DFT results

Formula & Symmetry & Case & lab value & Method & Computed lowest direct band-gap energy E_dir [eV] \\
\hline
ScAgF4 & P4/mmm & - & - & HSE06 hybrid DFT & 4.825 \\
o-HfO2 & Pca2_1 & +1% isotropic strain within the (100) plane & unstrained HfO2 (monoclinic, P21/c): smallest direct gap = 5.61 eV (powder, 300 K, diffuse reflectance) & SCAN+rVV10 & 5.093 \\
orthorhombic calcium oxide CaO2 & Immm & pressure: 10 GPa & - & HSE06 hybrid DFT & 4.718 \\
monoclinic In3Ga2P2Sb3 & C2 & - & - & r2SCAN meta-GGA & 0.515 \\
ScInAl2N4 & R3m & - & - & GAM & 2.156 \\
HfGeN2O & I4mm & - & - & HSE12 & 2.513 \\
delafossite CuAlO2 & R-3m & +2% uniaxial strain along [0001] & - & CAM-B3LYP & 7.177 \\
tetragonal InAl2NAs2 & I-4m2 & +3% isotropic strain within the (001) plane & - & TPSSh & 0.602 \\